DFT results

We ran SevenNet-l3i5 (machine-learned potential) on Co2NiPdSn4 (#164) and found that its B0 is 117 GPa.
We ran DFT (PBE) on CuRb5Se3 (#189) (remark: without LO-TO splitting) and found that its highest optical phonon frequency at Γ is 166 cm⁻¹.
We ran DFT (r2SCAN) on Cu4InY (#216) and found that its calculated Eg is 0.00 eV.
We ran DFT (PBEsol) on Si3GeO8 (C2/m) and found that its conduction-band effective mass is 0.46 mₑ.
When Hf2InKO6 (#123) (at a pressure of 5 GPa) is calculated with DFT (PBEsol), the V/N is 13.1 Å³/atom.
When Ga5InN6 (#8) is calculated with GFN1-xTB (tight binding), the V/N is 13.6 Å³/atom.
When wurtzite gallium nitride ((11-20)-plane biaxial strain: +3%) is calculated with GFN1-xTB (tight binding), the strain energy per atom is 13.85 meV per atom and the ⟨σ∥⟩ (tension positive) is 5.478 GPa.
We ran DFT (r2SCAN) on GeSi7 (#6) ([001] axis strained uniaxially by +2.4%) and found that its lowest optical phonon frequency at Γ (imaginary shown as negative) is 91.92 cm⁻¹.
When Ga4SSeTe2 (#156) is calculated with DFT (LDA), the enthalpy of formation is -0.43 eV atom⁻¹.
When CNNb2 (#65) (applied [010]–[001] shear of +1.5%) is calculated with PET-MAD-S 1.6 (machine-learned potential), the strain energy per atom is -0.078 meV per atom and the τ is 0.513 GPa.
When CrN2Zr (#123) ((001)-plane biaxial strain: +2.25%) is calculated with DFT (LDA), the magnetization M is 0.73 Bohr magnetons per atom.
When delta′-niobium nitride (#194) ([0001] axis strained uniaxially by +2%) is calculated with DFT (PBE), the density of states within about 0.2 eV of the Fermi energy is 0.193 states/eV per atom, the mean Fermi velocity ⟨vF⟩ is 4.344 10⁵ m/s, the strain energy per atom is 7.095 meV per atom and the applied uniaxial stress (σ > 0 for tension) is 10.68 GPa.
When HfN6Nb4Ta (#156) is calculated with PET-OMat-S (machine-learned potential), the VRH shear modulus G is 93.36 GPa, the E_VRH is 250.5 GPa, the elastic stiffness constant C11 is 369.8 GPa, the elastic stiffness constant C12 is 193.3 GPa, the elastic stiffness constant C13 is 224.6 GPa and the elastic stiffness constant C33 is 350.0 GPa.
When Co3RhRu4 (#25) is calculated with DFT (PBEsol), the density of states within about 0.2 eV of the Fermi energy is 1.184 states/eV per atom, the spin polarisation near the Fermi level is 0.91 % and the maximum local spin moment is 1.001 μB.
When GdScSi4 (I-4m2) is calculated with MACE-MPA-0 (machine-learned potential), the elastic stiffness constant C44 is 11.14 GPa, the Poisson's ratio (Voigt–Reuss–Hill average) is 0.381, the aggregate compressional wave velocity VP is 4.873 km s⁻¹, the vt (polycrystal) is 2.135 km s⁻¹ and the ΘD (elastic) is 273.8 K.
We ran DFT (LDA) on HfZrTiSe6 (P3m1) (remark: doubtful) and found that its density of states within about 0.2 eV of the Fermi energy is 0.189 states/eV per atom.
When HgZnCrO4 (P4322) is calculated with PBE+U, the unit cell dimension a is 6.260 angstrom and the c lattice constant is 8.873 angstrom.
When Ir4Mo2NbSi4Ta (#6) ((001)-plane biaxial strain: -2.4%) is calculated with DFT (PBEsol), the magnetization M is 0.00 Bohr magnetons per atom.
When Hf2SSe3 (#156) ((0001)-plane biaxial strain: +1%) is calculated with r2SCAN+rVV10, the calculated lowest direct band-gap energy E_dir is 1.649 eV. In experiments on unstrained Hf2SSe3 (alloy, P-3m1), the band gap is 1.35 eV (300 K, optical absorption edge).
When Cd2InGaO5 (P63/mmc) (+1.6% biaxial strain in the (10-10) plane) is calculated with DFT (PBE), the V/N is 14.3 Å³/atom.
When Ca2Cl2O2Zn (#139) (at a pressure of 15 GPa) is calculated with DFT (PBEsol), the hole effective mass mh* harmonically averaged over directions is 0.675 mₑ.
When SnGe3S4 (Cm) is calculated with DFT (PBE) (remark: doubtful: it relaxed to a cell whose proportions differ from the given one's by over 8%), the V/N is 23.7 Å³/atom.
We ran PBE+SOC on TaSi2 (I4/mmm) (remark: without LO-TO splitting) and found that its highest optical phonon frequency at Γ is 338 cm⁻¹.
We ran PET-MAD-S 1.6 (machine-learned potential) on In4P2AsSb (Cm) and found that its lowest optical phonon frequency at Γ (imaginary shown as negative) is 43.05 cm⁻¹.